{"formula": "In2CdF4", "sg": "I4/mmm", "case": "+2.4% biaxial strain in the (001) plane", "xc": "PBEsol0", "calculated band-gap energy [eV]": 1.95}
{"formula": "CoRh3Fe2Ga2", "sg": "Fmmm", "xc": "HISS", "volume [Å³/atom]": 13.2}
{"formula": "CdPbF6", "sg": "R-3", "xc": "PBEsol", "remark": "without LO-TO splitting", "top zone-centre optical mode [cm-1]": 521}
{"formula": "Ta-Mo-W compound TaMo2W3", "sg": "P4/mmm", "case": "lattice parameters set to TaNb2W3 values", "xc": "r2SCAN", "density of states N(E) averaged over approximately EF ± 0.2 eV [states/eV per atom]": 0.416, "direction-averaged Drude plasma frequency [eV]": 6.370, "intraband plasma frequency ωp (E ∥ ab) [eV]": 6.457, "Drude plasma energy ħω_p along the c axis [eV]": 6.191, "orientation-averaged ρλ product [10⁻¹⁶ Ω m²]": 10.02, "basal-plane ρλ [10⁻¹⁶ Ω m²]": 9.912}
{"formula": "strontium magnesium oxide (Sr2Mg3O5)", "sg": "Immm", "case": "[001] axis strained uniaxially by +1.6%", "xc": "LDA (VWN)", "calculated minimum direct band gap [eV]": 1.838}
{"formula": "Pb2ZnO2Br2", "sg": "C2/m", "xc": "M06-SX", "calculated band-gap energy [eV]": 3.48}
{"formula": "Ti-Ag-Zn compound TiAgZn2", "sg": "Fm-3m", "xc": "r²SCAN+SOC", "volume [Å³/atom]": 15.1}
{"formula": "CuAg2SbTe4", "sg": "Cmmm", "xc": "HSE12", "remark": "doubtful: the cell and its end members may not have kept one structure", "energy of mixing ΔE_mix (reference states: Ag3SbTe4 and Cu3SbTe4, both in space group C2/m) [meV per atom]": 18.57}
{"formula": "potassium dichloroiodate(I) (KICl2)", "sg": "R-3m", "xc": "PET-OMat-S (machine-learned potential)", "remark": "without LO-TO splitting", "top zone-centre optical mode [cm-1]": 235}
{"formula": "Sn2SiGe2", "sg": "R3m", "case": "P = 4 GPa", "xc": "r2SCAN", "lowest optical phonon frequency at Γ (imaginary shown as negative) [cm-1]": 28.93}
{"formula": "moncheite (platinum ditelluride)", "expt.": "volume = 24.43 Å³/atom (diffraction)", "xc": "r²SCAN+D3(BJ)", "volume [Å³/atom]": 24.9}
{"formula": "iron cobalt boride (FeCoB2)", "sg": "Imm2", "xc": "MACE-MPA-0 (machine-learned potential)", "volume [Å³/atom]": 8.4}
{"formula": "indium gallium nitride (InGaN2)", "sg": "Cm", "xc": "HSE06", "volume [Å³/atom]": 13.3}
{"formula": "Ti-Zr-Pt compound TiZr2Pt", "sg": "Ama2", "xc": "PBEsol", "bulk resistivity at room temperature [uOhm cm]": 75.2}
{"formula": "mercury aluminum gallium selenide (Hg2AlGa3Se4)", "sg": "Cm", "xc": "r2SCAN", "volume [Å³/atom]": 27.8}
{"formula": "Ba2GaO3Br", "sg": "P4/nmm", "xc": "evGW0@r²SCAN", "calculated minimum direct band gap [eV]": 3.982}